Calculated properties

1. BaTe (Pm-3m), -1% biaxial strain in the (001) plane: vdW-DF-cx volume per atom 36.4 Å^3/atom; vs experiment: unstrained BaTe (Fm-3m): volume 42.62 Å³/atom (diffraction)